First-principles data

According to DFT-HSE06, intermetallic MoSn2 (Fddd, #70) has a calculated band gap of 0.0 eV.

At the DFT-r2SCAN level, Ca7Sb3O2 (I4/mmm, #139) (in the unit cell of Ca7Bi3O2) shows a mean distance to the nearest neighbour of 2.712 Å and a mean distance from the Sb site to its first shell of neighbours of 3.371 Å.

According to MACE-MPA-0 (machine-learned potential), bridgmanite (MgSiO3) (Pnma) has a shear modulus (Hill average) of 153.7 GPa, a Young's modulus (Hill average) of 378.8 GPa, a Poisson's ratio (Hill average) of 0.232, a longitudinal speed of sound in a polycrystal of 10.56 km/s, a transverse speed of sound in a polycrystal of 6.239 km/s and an elastic Debye temperature of 1011 K. Experiment gives it a shear modulus of 172.9 GPa (polycrystal, Brillouin scattering), a Poisson's ratio of 0.2 (perovskite), a longitudinal speed of sound of 10.94 km/s (bridgmanite), a transverse speed of sound of 6.49 km/s (polycrystal, Brillouin scattering) and a Debye temperature of 1094 K (perovskite, 298 K, from elastic constants, from room-temperature elastic moduli). Experiment gives MgSiO3 (phase not stated) a Young's modulus of 90 GPa (ceramic).

According to r2SCAN-L, FeB-type manganese monoboride has a calculated band gap of 0.0 eV. In experiments on it, the band gap is 0 eV (a metal, no gap).

At the BEEF-vdW level, Rb2AuI3Br2 (P-1, #2) (remark: doubtful: it includes the strain energy of another functional's geometry) shows an energy of formation of -1.1 eV/atom.

At the DFT-r2SCAN level, TiSe (Pnma) (-1.6% uniaxial strain along [001]) shows a density of states within about 0.2 eV of the Fermi level of 0.513 states/eV per atom, an energy relative to the unstrained cell of 2.019 meV/atom and a uniaxial stress, positive in tension of -2.147 GPa.

According to DFT-HSE06, MgZnSn2P4O16 (C2/m, #12) (under biaxial strain of -1.5% in the (001) plane) has a calculated smallest direct gap of 5.107 eV.

According to DFT-PBEsol, intermetallic CoPdNi (Imm2, #44) (+1.6% biaxial strain in (001), no Poisson relaxation) has an orbital moment of the most magnetic element of 0.088 μB, an energy relative to the unstrained cell of 8.894 meV/atom and a mean in-plane stress, positive in tension of 7.312 GPa.

At the vdW-DF3-opt2 level, AgSeO3 (P21/m, #11) shows a calculated band gap of 0.7 eV.

According to SOGGA11, MoWSb3 (Cm) (at 2 GPa) has a volume of 21 Å³/atom.

At the PET-OMat-S (machine-learned potential) level, Sc4PtAu2Ga (R-3m) shows a bulk modulus of 101 GPa.

According to DFT-PBEsol, lutetium sesquisulfide (Pnma, #62) (uniaxial [001] strain of -2%) has a calculated band gap of 0.4 eV. In the lab, unstrained Lu2S3 (R-3c) shows a band gap of 3.2 eV.

According to DFT-HSE06, strontium zirconium trioxide (Pnma, #62) has a mean electron mass of 0.65 m_e.

At the DFT-PBEsol level, manganese cobalt germanide (MnCoGe) (P63/mmc, #194) (uniaxial [11-20] strain of -0.75%) shows a net moment of 0.9 μB/atom. In experiments on MnCoGe (hexagonal Ni2In-type, P63/mmc), the saturation moment per atom is 0.9267 μB (literature measurement).

At the DFT-r2SCAN level, titanium gallium carbide (Ti2GaC) (R3m, #160) (uniaxial [1-100] strain of +1%) shows a mean transverse strain of -0.180 %.

At the PET-MAD-S 1.6 (machine-learned potential) level, intermetallic BaCaBi (P4/nmm, #129) shows an elastic constant C44 of 12.81 GPa, a Poisson's ratio (Hill average) of 0.238, a longitudinal speed of sound in a polycrystal of 2.937 km/s, a transverse speed of sound in a polycrystal of 1.723 km/s and an elastic Debye temperature of 168.4 K.

At the vdW-DF2 level, cesium trichlorovanadate(II) (P63/mmc, #194) (under biaxial strain of +0.5% in the (0001) plane) (remark: doubtful: the run may have ended in a false, metastable or unconverged electronic or spin state) shows a net moment of 0.5 μB/atom.

At the DFT-HSE06 level, InGaO3 II (+2.25% [1-100]/[0001] shear strain) shows a calculated smallest direct gap of 3.517 eV, an energy relative to the unstrained cell of 1.871 meV/atom and a shear stress of 2.284 GPa. Experimentally, unstrained InGaO3 (β-Ga2O3 type, C2/m) has a band gap of 3.3 eV (approximate).

According to rVV10, C13H17F2N5O2Pt (P-1, #2) has a shear modulus (Hill average) of 5.28 GPa, a Young's modulus (Hill average) of 14.05 GPa and a Poisson's ratio (Hill average) of 0.330.

According to DFT-r2SCAN, lanthanum monogermanide (Cmcm, #63) has a density of states within about 0.2 eV of the Fermi level of 0.804 states/eV per atom, a mean Fermi velocity of 3.185 10⁵ m/s, a shear modulus (Hill average) of 40.07 GPa, a Young's modulus (Hill average) of 100.1 GPa, a Poisson's ratio (Hill average) of 0.249 and a longitudinal speed of sound in a polycrystal of 4.305 km/s.

According to HLE17, α-dibismuth tritelluride (uniaxial [0001] strain of +0.8%) has a mean electron mass of 0.15 m_e. As measured, unstrained Bi2Te3 (tetradymite, R-3m) has an electron mass of 0.58 m_e (density-of-states).

According to DFT-PBEsol, CdHgSeTe (R3m, #160) has a lowest optical phonon at the zone centre (negative if imaginary) of 23.63 cm⁻¹.

At the DFT-r2SCAN level, In3Al2P2N2As (Pm, #6) (uniaxial [001] strain of +1%) shows a longest distance from Al to its first shell of neighbours of 2.491 Å and a mean transverse strain of -0.251 %.

According to DFT-r2SCAN, Y4N3 (R-3m) (at 4 GPa) has a change in volume of -3.204 %.